| formula | symmetry | case | functional | remark | result | observed |
|---|---|---|---|---|---|---|
| Co2Pd | P-3m1 | - | GGA-PBEsol | - | ρ 10.35 g cm⁻³; nearest-neighbor distance averaged over all atoms 2.457 Å; a 2.587 Å; c-axis length 6.210 Å; ⟨d⟩ from the Pd site to its 12 NNs 2.611 Å | - |
| Ta2RhNi8 | C2/m | - | r²SCAN | - | ρ 11.82 g cm⁻³; nearest-neighbor distance averaged over all atoms 2.494 Å; a 13.17 Å; b lattice parameter 3.626 Å; c-axis length 5.673 Å; conventional unit cell angle β 104.2 deg | - |
| NaPbCoH6 | Cm | - | GGA-PBEsol | - | ρ 5.384 g cm⁻³; nearest-neighbor distance averaged over all atoms 1.721 Å; a 8.176 Å; b lattice parameter 4.722 Å; c-axis length 4.716 Å; conventional unit cell angle β 90.15 deg | - |
| HfTe2 | I-42d | - | GGA-PBEsol | - | ρ 6.533 g cm⁻³; nearest-neighbor distance averaged over all atoms 2.723 Å; a 6.210 Å; c-axis length 11.43 Å; ⟨d⟩ from the Hf site to its 4 NNs 2.723 Å | - |
| Ta2Re2S5Te3 | P3m1 | - | r²SCAN+D3(BJ) | - | ρ 8.550 g cm⁻³; nearest-neighbor distance averaged over all atoms 2.531 Å; a 3.363 Å; c-axis length 25.33 Å; ⟨d⟩ from the Ta site to its 6 NNs 2.476 Å | - |
| Mg2La3YO8 | Amm2 | - | r²SCAN | - | ρ 6.157 g cm⁻³; nearest-neighbor distance averaged over all atoms 2.098 Å; a 5.462 Å; b lattice parameter 5.459 Å; c-axis length 12.34 Å; ⟨d⟩ from the Y site to its 5 NNs 2.424 Å | - |
| Cu6Si2O7 | P2/c | - | r²SCAN | - | ρ 5.314 g cm⁻³; nearest-neighbor distance averaged over all atoms 1.768 Å; a 7.499 Å; b lattice parameter 5.188 Å; c-axis length 9.437 Å; conventional unit cell angle β 110.7 deg | - |
| CaAgAl4Ge2 | R-3m | - | r²SCAN | - | ρ 4.091 g cm⁻³; nearest-neighbor distance averaged over all atoms 2.633 Å; a 4.182 Å; c-axis length 32.25 Å; ⟨d⟩ from the Ag site to its 8 NNs 2.597 Å | - |
| TiTaFeNi | F-43m | - | r²SCAN | doubtful | ρ 10.24 g cm⁻³; nearest-neighbor distance averaged over all atoms 2.625 Å; a 6.062 Å; ⟨d⟩ from the Ni site to its 8 NNs 2.625 Å | - |
| La2InO2 | I4/mmm | - | r²SCAN | - | ρ 5.825 g cm⁻³; nearest-neighbor distance averaged over all atoms 2.648 Å; a 4.056 Å; c-axis length 14.72 Å; ⟨d⟩ from the In site to its 20 NNs 4.003 Å | - |
| CuB2GeO6 | R-3 | - | r²SCAN | - | ρ 4.850 g cm⁻³; nearest-neighbor distance averaged over all atoms 1.503 Å; a 4.583 Å; c-axis length 14.33 Å; ⟨d⟩ from the Cu site to its 6 NNs 2.112 Å | - |
| Rh3PtCu3 | R3m | - | GGA-PBEsol | - | ρ 12.66 g cm⁻³; nearest-neighbor distance averaged over all atoms 2.599 Å; a 2.658 Å; c-axis length 44.65 Å; ⟨d⟩ from the Rh site to its 12 NNs 2.639 Å | - |
| TiCo4Ni | F-43m | - | r²SCAN | doubtful | ρ 8.030 g cm⁻³; nearest-neighbor distance averaged over all atoms 2.453 Å; a 6.567 Å; ⟨d⟩ from the Ni site to its 16 NNs 2.752 Å | - |
| Zr3Pt4Sb2As2 | I-42m | - | r²SCAN | - | ρ 9.906 g cm⁻³; nearest-neighbor distance averaged over all atoms 2.665 Å; a 6.359 Å; c-axis length 12.00 Å; ⟨d⟩ from the Pt site to its 7 NNs 2.692 Å | - |
| Ru2O2BrCl3 | C2 | - | r²SCAN+rVV10 | - | ρ 4.649 g cm⁻³; nearest-neighbor distance averaged over all atoms 2.127 Å; a 5.112 Å; b lattice parameter 11.49 Å; c-axis length 5.115 Å; conventional unit cell angle β 91.19 deg | - |
| CsLaAs | Imm2 | - | r²SCAN | - | ρ 5.252 g cm⁻³; nearest-neighbor distance averaged over all atoms 3.135 Å; a 4.505 Å; b lattice parameter 5.856 Å; c-axis length 16.62 Å; average distance from the Cs site to its first coordination shell 3.834 Å | - |
| W3Ge4 | I4/mmm | - | r²SCAN | - | ρ 13.22 g cm⁻³; nearest-neighbor distance averaged over all atoms 2.648 Å; a 3.282 Å; c-axis length 19.64 Å; average distance from the Ge site to its first coordination shell 2.818 Å | - |
| MnNi6In | P4/mmm | - | GGA-PBEsol | - | ρ 9.331 g cm⁻³; nearest-neighbor distance averaged over all atoms 2.482 Å; a 3.607 Å; c-axis length 7.139 Å; ⟨d⟩ from the Ni site to its 12 NNs 2.543 Å | - |
| willemite-II Si3N4 | I-43d | +1.5% biaxial strain in the (001) plane | GGA-PBEsol | - | ρ 3.415 g cm⁻³; nearest-neighbor distance averaged over all atoms 1.754 Å; distance from silicon to the closest atom in its first coordination shell 1.754 Å; maximum distance from Si to its first-shell neighbors 1.759 Å; lattice strain perpendicular to the (001) planes -1.606 % | unstrained Si3N4 (phase not stated): density = 3.18 g/cm³ (ceramic, >99% pure) |
| Mn2NiPd | P4/nmm | - | GGA-PBEsol | not the ground state | ρ 9.098 g cm⁻³; nearest-neighbor distance averaged over all atoms 2.518 Å; a 2.721 Å; c-axis length 13.56 Å; ⟨d⟩ from the Mn site to its 12 NNs 2.591 Å | - |
| FeAsO4 | C2 | - | GGA-PBEsol | - | ρ 2.948 g cm⁻³; nearest-neighbor distance averaged over all atoms 1.733 Å; a 7.455 Å; b lattice parameter 7.876 Å; c-axis length 5.271 Å; conventional unit cell angle β 134.9 deg | FeAsO4 (monoclinic, P21/c): density = 4.32 g/cm³ (single crystal, specific gravity) |
| Np2Rh2Zn | P4/mbm | - | GGA-PBEsol | - | ρ 13.25 g cm⁻³; nearest-neighbor distance averaged over all atoms 2.680 Å; a 7.058 Å; c-axis length 3.751 Å; ⟨d⟩ from the Zn site to its 4 NNs 2.676 Å | - |
| AlGa3Sn4S4 | Pm | - | r²SCAN+rVV10 | - | ρ 4.777 g cm⁻³; nearest-neighbor distance averaged over all atoms 2.424 Å; a 6.118 Å; b lattice parameter 3.432 Å; c-axis length 14.03 Å; conventional unit cell angle β 98.08 deg | - |
| In3Ga3AsN5 | Pm | - | HSE06 | - | ρ 6.226 g cm⁻³; nearest-neighbor distance averaged over all atoms 2.039 Å; a 5.920 Å; b lattice parameter 10.56 Å; c-axis length 5.959 Å; conventional unit cell angle β 91.34 deg | - |
| Cd2Au2AsSb | P3m1 | - | GGA-PBEsol | - | ρ 10.39 g cm⁻³; nearest-neighbor distance averaged over all atoms 2.756 Å; a 4.390 Å; ⟨d⟩ from the Cd site to its 14 NNs 3.330 Å | - |
| CoPtBr6 | C2/m | spins alternating (110) planes | r²SCAN+rVV10 | - | ρ 5.436 g cm⁻³; nearest-neighbor distance averaged over all atoms 2.493 Å | - |
| VCo2Sn | Fm-3m | - | GGA-PBEsol | - | ρ 9.127 g cm⁻³; nearest-neighbor distance averaged over all atoms 2.571 Å; a 5.937 Å; ⟨d⟩ from the Sn site to its 8 NNs 2.571 Å | a = 5.994 Å (diffraction) |
| Li5PO5 | C2/m | - | HSE06 | - | ρ 2.775 g cm⁻³; nearest-neighbor distance averaged over all atoms 1.805 Å; a 9.033 Å; b lattice parameter 3.770 Å; c-axis length 5.404 Å; conventional unit cell angle β 108.7 deg | - |
| Y2PtZn | P4/mmm | - | r²SCAN | - | ρ 8.315 g cm⁻³; nearest-neighbor distance averaged over all atoms 3.031 Å; a 3.538 Å; c-axis length 6.993 Å; ⟨d⟩ from the Pt site to its 8 NNs 3.009 Å | - |
| WTeO6 | P4/mmm | - | r²SCAN | - | ρ 6.268 g cm⁻³; nearest-neighbor distance averaged over all atoms 1.886 Å; a 3.782 Å; c-axis length 7.547 Å; ⟨d⟩ from the Te site to its 5 NNs 1.886 Å | - |
| NiLi6 | R-3m | - | r²SCAN | - | ρ 1.492 g cm⁻³; nearest-neighbor distance averaged over all atoms 2.536 Å; a 4.464 Å; c-axis length 19.41 Å; average distance from the Li site to its first coordination shell 2.899 Å | - |
| ScIn3S6 | R32 | ordering with R32 symmetry, 50% of pairs unlike | HSE06 | - | ρ 4.410 g cm⁻³; nearest-neighbor distance averaged over all atoms 2.555 Å; a 6.561 Å; c-axis length 35.26 Å | - |